DFT results

When L12 PtCu₃ (on the lattice of PtNi3) is calculated with LDA (VWN), the mean density of states in a window of roughly ±0.2 eV centred on E_F is 0.437 states/eV per atom. When La3 O6 Sc1 (R3, #146) is calculated with PBEsol, the average volume per atom is 17.2 Å3/atom. We ran HSE06@PBE on Li6O2ClBr (P4/mmm) (+3.6% uniaxial strain along [001]) and found that its computed direct gap E_g,dir is 6.036 eV. When Ba1 O2 Se1 Zr1 (P4/mmm, #123) (at 10 GPa) is calculated with PBEsol (remark: without LO-TO splitting), the maximum zone-center phonon frequency (no LO-TO splitting) is 408 cm^-1. We ran r2SCAN on Ni2 Rh1 (P-3m1, #164) and found that its magnetization M is 0.78 μB/atom. When ZrAl3 (tetragonal, I4/mmm) at ambient pressure is measured, the band gap is 0 eV (a metal, no gap). We ran r2SCAN on D023 ZrAl₃ (I4/mmm, #139) (at 15 GPa) and found that its computed band gap E_g is 0.00 eV. When Hf4Zr3N7 (R-3m) (+3% shear strain between [0001] and [1-100]) is calculated with PET-OMAD-S (machine-learned potential), the total energy per atom referenced to zero strain is 6.125 meV/atom and the shear component of the stress tensor is 5.614 GPa. We ran MACE-MPA-0 (machine-learned potential) on infinite-layer CaCuO₂ (+3.6% biaxial strain in the (001) plane, other dimensions held) and found that its total energy per atom referenced to zero strain is 37.55 meV/atom and its mean in-plane normal stress in the tension-positive convention is 12.78 GPa. We ran PET-MAD-S 1.6 (machine-learned potential) on As2 In3 Sb1 (I-4m2, #119) and found that its formation energy is -0.32 eV per atom. When Cd1 Co1 Fe1 Pb1 (P4mm, #99) is calculated with SevenNet-l3i5 (machine-learned potential) (remark: without LO-TO splitting), the maximum zone-center phonon frequency (no LO-TO splitting) is 173 cm^-1. When Ge3 N8 Si2 Ti1 (Pm, #6) is calculated with PET-MAD-S 1.6 (machine-learned potential), the lowest zone-centre optic mode frequency (negative when imaginary) is 115.1 cm^-1. We ran LDA on Ge1 Sn7 (P-43m, #215) (+0.75% biaxial strain in the (110) plane) and found that its mean density of states in a window of roughly ±0.2 eV centred on E_F is 0.047 states/eV per atom, its total energy per atom referenced to zero strain is 1.187 meV/atom and its mean in-plane normal stress in the tension-positive convention is 0.746 GPa. Experiment gives unstrained Au2Pb (Fd-3m) a volume of 20.75 Å³/atom (diffraction). When C15 Au₂Pb (-2% biaxial strain in the (001) plane) is calculated with PBEsol, the average volume per atom is 20.7 Å3/atom. We ran LDA on Ga10 Hf1 Mn2 Sr1 (Pmmm, #47) (+2.4% biaxial strain in the (001) plane, other dimensions held) and found that its mean density of states in a window of roughly ±0.4 eV centred on E_F is 0.632 states/eV per atom, its total energy per atom referenced to zero strain is 13.62 meV/atom and its mean in-plane normal stress in the tension-positive convention is 5.184 GPa. When Br1 Nb1 P1 (P-6m2, #187) (+1.5% biaxial strain in the (0001) plane, other dimensions held) is calculated with rev-vdW-DF2 (remark: doubtful), the mean density of states in a window of roughly ±0.2 eV centred on E_F is 0.435 states/eV per atom. We ran r2SCAN on Ag3 O6 Sb1 V2 (C2/m, #12) and found that its computed E_CBM − E_VBM over the mesh k-points only (may exceed the true E_g, taken as 0 if below 0.1 eV) is 0.00 eV.